Simulation summary

At the PBE+rVV10L level, wurtzite BP (P63mc) (+2.4% biaxial strain in the (11-20) plane) shows a hole mass (harmonic mean over directions) of 0.361 m_e, an energy relative to the unstrained cell of 17.78 meV/atom and a mean in-plane stress, positive in tension of 9.793 GPa.

At the HSE06@PBE level, InGaAlP3 (P3m1) shows a computed smallest direct gap of 1.945 eV.

According to DFT (PBEsol), Föppl-structure dilithium peroxide (under biaxial strain of +1.5% in the (11-20) plane) has a lattice constant a of 3.156 Å, a lattice constant c of 7.672 Å, a density of 2.328 g/cm³, a mean distance to the nearest neighbour of 1.791 Å, a shortest distance from Li to its first shell of neighbours of 1.964 Å and a longest distance from Li to its first shell of neighbours of 2.177 Å. Measurements on unstrained LiO (P63/mmc) find a density of 2.36 g/cm³ (given as specific gravity). Measurements on unstrained LiO (P63/mmc) find a = 3.183, c = 7.726 Å (diffraction).

At the DFT (r2SCAN) level, HfSnC2 (P-4m2) shows a density of 8.290 g/cm³, a mean distance to the nearest neighbour of 2.177 Å, a lattice constant a of 3.580 Å, a lattice constant c of 5.021 Å and a mean distance from the Sn site to its 4 nearest neighbours of 2.205 Å.

According to DFT (PBEsol), In2GaP3 (I-4m2) has a hole mass (harmonic mean over directions) of 0.143 m_e, a shear modulus (Hill average) of 37.05 GPa, a Young's modulus (Hill average) of 94.79 GPa, an elastic constant C11 of 128.2 GPa and an elastic constant C12 of 30.32 GPa.

At the DFT (PBE) level, Be2C (Fm-3m) shows a bulk modulus of 201 GPa.

According to PBEsol on HSE06 bands with spin–orbit coupling, InAlP2 (P3m1) has an electron mobility at 300 K (mean over directions) of 157.9 cm²/(V s), an electron mobility at 300 K (in the basal plane) of 158.0 cm²/(V s), an electron mobility at 300 K (along c) of 157.8 cm²/(V s), an electron mobility at 300 K (in the strained plane, on average) of 158.0 cm²/(V s), an electron mobility at 300 K (normal to the strained plane) of 157.8 cm²/(V s) and a hole mobility at 300 K (mean over directions) of 146.4 cm²/(V s). In the lab, Al0.5In0.5P (alloy, F-43m) shows an electron mobility of 400 cm²/(V s) (1e+17 carriers per cm³, 300 K, n-type, Se-doped).

At the DFT (PBEsol) level, TiHfCAs (P3m1) shows a bulk modulus of 165 GPa.

According to DFT (PBEsol), Al3N2P (P3m1) (remark: without LO-TO splitting) has a top optical phonon of 698 cm-1.

At the DFT (r2SCAN) level, ordered Ta0.5Nb0.5N (P-6m2) shows a density of states within about 0.2 eV of the Fermi level of 0.046 states/eV per atom, a shear modulus (Hill average) of 244.2 GPa, a Young's modulus (Hill average) of 593.1 GPa, an elastic constant C11 of 642.7 GPa, an elastic constant C12 of 211.9 GPa and an elastic constant C13 of 143.6 GPa.

According to DFT (PBEsol), B3 zinc monoxide (under biaxial strain of +2% in the (111) plane) has a computed smallest direct gap of 0.536 eV. When unstrained ZnO (zinc blende, F-43m) is measured, the band gap is 3.27 eV.

At the PET-OMAD-S (machine-learned potential) level, LuAsO4 (lutetium orthoarsenate) (I41/amd) (remark: without LO-TO splitting) shows a top optical phonon of 831 cm-1. Measurements on it find a highest zone-centre phonon of 905 cm⁻¹ (polarised Raman).

At the DFT (PBEsol) level, Al3P2Sb (Imm2) shows a lowest optical phonon at the zone centre (negative if imaginary) of 80.94 cm⁻¹, a mean lattice thermal conductivity at 300 K of 27.79 W/(m K) and a mean lattice thermal conductivity at 300 K with a single isotope of each element of 28.08 W/(m K).

According to DFT (r2SCAN), rock-salt rubidium iodide has a computed band gap of 4.49 eV. Measurements on RbI (Fm-3m) find a band gap of 6.1 eV (rocksalt).

According to DFT (LDA), rock-salt CaS (Fm-3m) (-0.8% biaxial strain in the (111) plane) has an energy relative to the unstrained cell of 1.085 meV/atom and a mean in-plane stress, positive in tension of -1.020 GPa.

According to PET-OMAD-S (machine-learned potential), cubic zinc telluride (pressurized to 2 GPa) has a shear modulus (Hill average) of 23.26 GPa, a Young's modulus (Hill average) of 61.52 GPa, an elastic constant C11 of 76.71 GPa, an elastic constant C12 of 48.13 GPa, an elastic constant C44 of 32.26 GPa and a Poisson's ratio (Hill average) of 0.322. As measured, ZnTe (B3, F-43m) at ambient pressure has a C44 of 31.3 GPa (single crystal, 295 K). As measured, ZnTe (F-43m) at ambient pressure has a shear modulus of 23.5 GPa, a Young's modulus of 60 GPa (polycrystal, 298 K) and a Poisson's ratio of 0.3 (isotropic average of measured elastic constants). As measured, ZnTe (cubic, F-43m) at ambient pressure has a C11 of 71.3 GPa and a C12 of 40.9 GPa.